Simulation summary

| compound | symmetry | system | functional | result | expt. |
|---|---|---|---|---|---|
| C40 vanadium disilicide | - | - | PBE | density 4.64 g cm⁻³; energy above the lowest-energy combination of other phases -151 meV/atom; cohesive energy E$_c$ 5.32 eV atom⁻¹; D(E$_F$) 0.70 per eV per atom | density 4.6 g/cm³ (300 K) |
| CrVMo2O6 | P1 | - | r2SCAN+U | largest site-resolved magnetic moment 2.41 μ_B; magnetization 0.21 T; lowest energy among non-FM spin configurations, referenced to FM -114 meV per magnetic atom | - |
| monoclinic Sr$_2$Sb$_2$O$_2$S$_3$ | C2/m, No. 12 | - | r2SCAN | mean atomic volume 22 Å3/atom | - |
| Cs2PbF6 | P-3m1 | - | r2SCAN | mean atomic volume 20 Å3/atom | - |
| orthorhombic dicalcium lead tetraoxide | Pbam, No. 55 | - | r2SCAN+rVV10 | mean atomic volume 14 Å3/atom | volume 13.73 Å³/atom (diffraction) |
| triclinic (C$_4$H$_7$N)$_2$(Br$_2$) | P-1, No. 2 | - | r2SCAN+D4 | mean atomic volume 11 Å3/atom | volume 10.23 Å³/atom (293 K, diffraction) |
| monoclinic CsAgSiCl$_6$ | P2$_1$, No. 4 | - | r2SCAN+rVV10 | theoretical electronic band gap 3.0 eV | - |
| orthorhombic (NS$_2$F$_2$)(BF$_4$) | Imm2, No. 44 | - | r2SCAN+D4 | density 1.89 g cm⁻³ | - |
| rhombohedral magnesium carbodiimide | R-3m, No. 166 | NSP calculation | r2SCAN+rVV10 | formation energy -0.8 eV atom⁻¹ | MgCN2 (R-3m): formation enthalpy -61 kcal/mol (298 K) |
| rhombohedral CsBa$_4$Au$_3$Sb$_2$ | R3m, No. 160 | - | r2SCAN+rVV10 | modulus of elasticity in shear 15 GPa; Young's modulus E 40 GPa | - |
| Pt2BeAl | P4/mmm | - | r2SCAN | magnetic moment 0.0 μ_B/atom | - |
| tetragonal Ba$_2$InO$_3$I | P4/nmm, No. 129 | - | r2SCAN+rVV10 | magnetic moment 0.0 μ_B/atom | - |
| tetragonal RbAg(CN)$_2$ | I4/mcm, No. 140 | - | r2SCAN | density 3.02 g cm⁻³; energy above the lowest-energy combination of other phases 293 meV/atom; cohesive energy E$_c$ 4.69 eV atom⁻¹ | - |
| hexagonal potassium osmate(VI) | P-62m, No. 189 | - | r2SCAN | largest site-resolved magnetic moment 0.62 μ_B; magnetization 0.00 T; lowest energy among non-FM spin configurations, referenced to FM -183.7 meV per magnetic atom | - |
| tetragonal copper iron diselenide | P-42m, No. 111 | - | r2SCAN+rVV10 | mean atomic volume 21 Å3/atom | CuFeSe2 (P-42c): volume 21.12 Å³/atom (diffraction) |
| orthorhombic lanthanum sulfoiodide | Cmcm, No. 63 | - | PBE | magnetic moment 0.0 μ_B/atom | - |
| monoclinic IrTeBr | P2$_1$/m, No. 11 | - | r2SCAN+D4 | formation energy -0.3 eV atom⁻¹ | - |
| rhombohedral CaEu(CO$_3$)$_2$ | R-3, No. 148 | - | r2SCAN | density 3.92 g cm⁻³; energy above the lowest-energy combination of other phases 25 meV/atom; cohesive energy E$_c$ 6.04 eV atom⁻¹ | - |
| α-iron(II) sulphate | Cmcm, No. 63 | - | a test of r2SCAN's magnetic order (no splitting calculated) | mean AM spin splitting at the HSE06 level 0.000 eV | - |
| cubic Ni$_4$Be$_3$P | Im-3m, No. 229 | - | r2SCAN | formation energy -0.4 eV atom⁻¹ | - |
| orthorhombic BaHgS$_2$ | Pmc2$_1$, No. 26 | - | a Pourbaix diagram (r2SCAN+rVV10, with tabulated energies of ions and oxides) | maximum fraction of atoms other than O and H dissolved or released as gas at pH 7 between −0.7 and 0.7 V 75 %; volume of O-bearing solid corrosion products normalised to the parent volume where the parent is least stable in the −0.7 to 0.7 V window at pH 7 0.0; largest thermodynamic driving force for aqueous decomposition at pH 7 over the −0.7 to 0.7 V potential window 1.94 eV atom⁻¹ | - |
| rhombohedral Li$_7$N$_2$F | R-3m, No. 166 | - | r2SCAN | formation energy -0.9 eV atom⁻¹ | - |
| LuRu2 | Fd-3m | (111) surface | r2SCAN | specific surface energy 2.2 J/m² | - |
| monoclinic EuZrSiO$_5$ | C2/c, No. 15 | - | r2SCAN | mean atomic volume 13 Å3/atom | - |